We ran rVV10 on a (1 0 0)-oriented Ba₂SnPbO₆ surface (I4/m) (5.9 Å film) (remark: doubtful: it includes the strain energy of another functional's geometry) and found that its E_surf is 1.04 J m⁻². When neutral v_Cu (next to 10 Cu and 2 Ni) in NiCu₃ (Cmmm) (32-atom cell, Cu-rich) is calculated with MACE-MPA-0 (machine-learned potential), the formation energy E_f is 1.11 eV. When a (1 1 0)-oriented rutile titanium dioxide surface (6.4 Å film) is calculated with rVV10, the E_vac − E_VBM is 7.62 eV. As measured, the (110) surface of TiO2 (P42/mnm) has an ionisation energy of 8.2 eV ((110) face). When the (010) surface of TiSi (Cmmm) (4.1 Å film) is calculated with PBEsol, the DOS within ~0.2 eV of E_F is 0.533 states/eV per atom. We ran PBE on neutral v_Co in a sheet of cobalt chloride (36-atom cell) and found that its z_max − z_min of the atomic positions is 2.738 Å, its avg. 1NN radial relaxation around the defect (+ outward, − inward) is 0.144 Å and its maximum atomic displacement in the host lattice is 0.150 Å. We ran PBE+D3(BJ) on W₃S₄Se₂ (Cm) and found that its average layer-to-layer distance is 6.167 Å. We ran rVV10 on a (1 0 0)-oriented matlockite-type SrFBr surface (P4/nmm) (4.2 Å film) and found that its electron affinity χ is 2.64 eV. When ZrTa₃C₄ (Pm3̄m) is calculated with PBEsol, the DOS within ~0.4 eV of E_F is 0.299 states/eV per atom, the arithmetic mean of the Voigt and Reuss shear moduli is 225.6 GPa, the aggregate Young's modulus Y (VRH) is 547.2 GPa, the E_mix (ref. TaC and ZrC, both Fm3̄m) is -7.368 meV per atom, the ν_H is 0.213 and the longitudinal sound speed in the polycrystalline material is 7.036 km s⁻¹. When Mn₃Ga (P6₃/mmc) is calculated with LDA, the DOS within ~0.2 eV of E_F is 1.482 states/eV per atom, the spin polarization near the Fermi level is 37.29 % and the largest atomic spin magnetic moment is 0.705 μ_B. When Mn3Ga (I4/mmm) is measured, the ordered moment is 3 μB (powder, for Mn, neutron diffraction). When Mo_Zr in ZrTa₄C₅ (R3̄m) (1 in 4) is calculated with rev-vdW-DF2 (remark: doubtful: it includes the strain energy of another functional's geometry), the substitution energy E_sub is 2.25 eV. When Ru2ZnSi (P4/mmm) is calculated with PBEsol, the lowest zone-center optical phonon frequency (negative if imaginary) is 128.1 1/cm. We ran AM05 on Zn₂SO (P4̄m2) and found that its calculated band gap is 0.53 eV. In the lab, ZnO0.5S0.5 (alloy) shows a band gap of 2.6 eV (films by pulsed laser deposition and ALD). When WMo₂VSO₇ (Cm) is calculated with PET-OMAD-S (machine-learned potential) (remark: doubtful: it includes the strain energy of another functional's geometry), the E_mix (ref. WMo₂VS₈ and WMo₂VO₈, both Cm) is 22.33 meV per atom. We ran r2SCAN on Sb substituting for Ge in GeSi3C3Sn (P3m1) (1 in 4) and found that its DOS within ~0.4 eV of E_F is 0.165 states/eV per atom. We ran WC on Sr₂CaPbO (P4/mmm) and found that its average volume per atom is 25.4 Å3/atom. When the (0001) surface of RuCo2 (P-3m1) (18.3 Å film) is calculated with SevenNet-l3i5 (machine-learned potential) (remark: not the ground state), the E_surf is 3.75 J m⁻². When neutral Tiᵢ in Ti₃NiSi₄ (Pm) (32-atom cell) is calculated with PBEsol (remark: doubtful: the average over energy may be far from the value at the Fermi level itself, and can even change the other way), the DOS within ~0.4 eV of E_F is 0.536 states/eV per atom. When a (1 0 0)-oriented CoPtNi surface (P4/nmm) (3.9 Å film) is calculated with EAM (force field), the E_surf is 2.64 J m⁻². We ran PBEsol on S_Se (next to 4 Zn) in Cd₂Zn₃Se₃Te₂ (Cm) (1 in 9) and found that its substitution energy E_sub is -0.04 eV. We ran LDA on neutral v_Sn in GeSi₂C₂Sn (P3m1) (24-atom cell, from the pure elements) (remark: doubtful: it includes the strain energy of another functional's geometry) and found that its formation energy E_f is 4.09 eV. When neutral v_N in Ge₂N₂O (Cmc2₁) (30-atom cell) is calculated with PBEsol, the avg. 1NN radial relaxation around the defect (+ outward, − inward) is -0.107 Å and the maximum atomic displacement in the host lattice is 0.288 Å. When a (1 0 0)-oriented beta-gallium oxide surface (17.9 Å film) is calculated with PBE0@PBE, the calculated band gap is 4.73 eV. When bulk Ga2O3 (β, C2/m) is measured, the optical gap is 4.7 eV (single crystal, (100) face, UV transmission). We ran HSE06 on the (1 1 0) surface plane of tiemannite (mercury selenide) (8.9 Å film) and found that its calculated direct gap E_g,dir is 1.266 eV. Measurements on bulk HgSe (F-43m) find a band gap of 0.0 eV (zero-gap material). When a (0 1 0)-oriented TaMo surface (Cmmm) (11.7 Å film) is calculated with LDA (remark: doubtful: it includes the strain energy of another functional's geometry), the E_surf is 2.93 J m⁻².